SrZrO3 (Pnma), Ag substituting for Sr, 1 in 8; DFT-PBEsol; net spin magnetisation per cell: 1 μB; largest local spin magnetic moment μ_spin: 0.318 μB
Cu₂Si₂Zr(100) surface (I4/mmm, #139), 9.3 Å thick film; DFT-r2SCAN; mean distance to the closest neighbouring atom: 2.406 Å; slab thickness between the outermost nuclei: 7.807 Å; shortest interatomic distance: 2.270 Å
AgNbS₄Ta, neutral silver-on-niobium antisite (Ag_Nb) in a sheet, 28-atom supercell, elemental reference states; DFT-PBEsol; E_f: 4.77 eV
F₆MoSr(110) surface (I4/m, #87), 8.7 Å thick film; DFT-PBEsol; near-E_F spin polarization: 100 %; largest local spin magnetic moment μ_spin: 1.645 μB
BiI₆Na₂Tl (R3, #146), neutral vacancy on the sodium sublattice (V_Na) (site 2 of 2), 30-atom supercell, elemental reference states; DFT-PBEsol (remark: doubtful: it includes the strain energy of another functional's geometry); E_f: 3.14 eV
ordered In₀.₄Al₀.₆P(112̄0) surface (R3m, #160), 4.0 Å thick film; DFT-PBEsol; CBM depth below vacuum: 3.78 eV
BiBrMnS₂ (C2/m, #12); revTPSS (remark: not the ground state); largest local spin magnetic moment μ_spin: 4.374 μB
Hf2MnCo3 (R-3m), Cu substituting for Co, 1 in 12; DFT-HSE06; DOS near E_F (about ±0.4 eV): 0.440 states/eV per atom; near-E_F spin polarization: -4.66 %; net spin magnetisation per cell: 23.11 μB; largest local spin magnetic moment μ_spin: 3.442 μB
Nb2Co2SiGe (P-4m2); revTPSS; energy relative to the composition-weighted average of NbCoGe and NbCoSi in their F4̄3m forms: 0.252 meV per atom
Au₄LaY (P4/mmm, #123); DFT-r2SCAN; lattice parameter along the a axis: 3.807 Å; unit cell dimension c: 9.262 Å; mass per unit volume: 12.56 g cm⁻³; mean distance to the closest neighbouring atom: 2.995 Å; shortest interatomic distance: 2.930 Å
Ta₄Te₁₀W (Cm, #8), neutral vacancy on the tantalum sublattice (V_Ta) (site 4 of 4), periodic cell with 45 atoms; r2SCAN+SOC; DOS near E_F (about ±0.4 eV): 0.563 states/eV per atom
Mo₃S₂Te₆Ti (P3m1, #156), arsenic substitutional on tellurium (As_Te) (site 1 of 6), 1 of 24 replaced; r2SCAN+rVV10; lattice parameter along the a axis: 3.461 Å; unit cell dimension c: 27.40 Å; average bond length at the dopant site (3 nearest neighbors): 2.509 Å; ΔV_atom/V_atom: -0.930 %
Mg2HfGa5 (I4/mmm), (100) surface, 10.0 Å film; DFT-r2SCAN; work function φ: 3.95 eV
LaN₂Rh₂Sr (P4̄m2, #115); mBEEF; DOS near E_F (about ±0.4 eV): 0.376 states/eV per atom
In₂PdZr (P4/mmm, #123); DFT-r2SCAN; E_form: -0.53 eV/atom
Cl₆HgMnRb₂(100) surface (Fm3̄m, #225), 14.4 Å thick film; r2SCAN+rVV10 (remark: not the ground state); VBM depth below vacuum: 5.82 eV
HfMn2Pt9 (P4/mmm); DFT-HSE06; E_form: -0.83 eV/atom
B19 MoRh(001) surface, 4.8 Å thick film; HISS; work function φ: 4.95 eV
AlCuIrZr(110) surface (F4̄3m, #216), 8.9 Å thick film; DFT-HSE06; calculated bandgap energy: 0.00 eV
PdS (P4₂/mmc, #131); PET-MAD-S 1.6 (machine-learned potential); volume per atom: 18.8 Å^3/atom; vs expt.: PdS (P42/m): volume = 17.07 Å³/atom (diffraction)
AsCuSSi(112̄0) surface (R3m, #160), 3.8 Å thick film; DFT-PBEsol; surface energy γ: 0.54 J m-2
AuPt₂Sr₆(112̄0) surface (P3̄1m, #162), 11.1 Å thick film; DFT-PBEsol; surface energy γ: 0.64 J m-2
CaPb₂S₂SnTe₂ (P2/m, #10); r2SCAN0 (remark: doubtful: it includes the strain energy of another functional's geometry); energy relative to the composition-weighted average of CaPb₂SnTe₄ and CaPb₂SnS₄ in their P2/m forms: 78.34 meV per atom
Cs2PtF4Cl2 (I4/mmm), K substituting for Cs, 1 in 8; DFT-HSE06 (remark: doubtful: it includes the strain energy of another functional's geometry); energy of substitution: 0.29 eV